Simulation summary

CoNi$_{7}$ (Fm$\bar{3}$m) (on the lattice of CoIr7) was studied in DFT (r2SCAN), where its lowest q = 0 optical phonon frequency ν$_{opt}$ (minus sign if imaginary) equals 80.31 cm⁻¹.

Within r2SCAN+SOC, D019 YAl3 (P63/mmc) is found to have a calculated band gap of 0.00 eV.

Within PET-OMat-S (machine-learned potential), CuGe$_{2}$Te$_{3}$ (Imm2) is found to have an E$_{form}$ of -0.04 eV per atom.

Within MACE-MPA-0+D3(BJ) (machine-learned potential), CdZn3O4 (P-4m2) is found to have a bulk modulus B of 121 GPa.

CoSnSi (F$\bar{4}$3m) was studied in LDA (VWN), where its density of states within about 0.2 eV of the Fermi energy equals 0.504 states/eV per atom and its avg. Fermi velocity v$_{F}$ equals 6.007 10⁵ m/s.

Within DFT-PBEsol, Sr$_{2}$RuAlO$_{6}$ (Fm$\bar{3}$m) (remark: not the ground state) is found to have a lowest q = 0 optical phonon frequency ν$_{opt}$ (minus sign if imaginary) of 33.20 cm⁻¹.

CsKAuSb (Ama2) was studied in hybrid DFT (HSE06), where its calculated band gap equals 1.82 eV.

ZrRu2Sn (Fm-3m) (-0.5% biaxial strain in the (001) plane) was studied in DFT (r2SCAN), where its theoretical density equals 10.34 g/cm3, its mean nearest-neighbour distance equals 2.780 Å, its d$_{min}$(Zr–first shell) equals 2.780 Å, its maximum first-shell bond length around zirconium equals 2.780 Å and its out-of-plane strain ε$_{⊥}$ for the (001) orientation equals 0.368 %.

In the lab, Cu2ZnGeSe4 (I-42m) shows a Debye temperature of 260 K (polycrystal, from elastic constants, from ultrasonic pulse-echo speeds of sound). Within DFT-PBEsol, CZGeSe (Cu$_{2}$ZnGeSe$_{4}$) (I$\bar{4}$) is found to have a single-crystal elastic constant C44 of 40.31 GPa, a Poisson's ratio (Voigt–Reuss–Hill average) of 0.315, a longitudinal sound velocity v$_{l}$ (polycrystalline) of 4.398 km s⁻¹, an isotropic aggregate V$_{S}$ of 2.286 km s⁻¹ and a Debye temperature derived from elastic moduli of 274.4 K.

LiZrSe$_{2}$ (P$\bar{3}$m1) was studied in PET-MAD-S 1.6 (machine-learned potential), where its atomic volume equals 20.2 Å³ per atom.

As measured, TiPd3 (Pm-3m) has a = 3.82 Å (diffraction). L12 TiPd$_{3}$ (Pm$\bar{3}$m) was studied in DFT (r2SCAN), where its unit cell dimension a equals 3.893 Å, its theoretical density equals 10.33 g/cm3 and its mean nearest-neighbour distance equals 2.753 Å.

Within DFT-PBEsol, Bi$_{12}$SnO$_{20}$ (I23) is found to have an atomic volume of 16.0 Å³ per atom.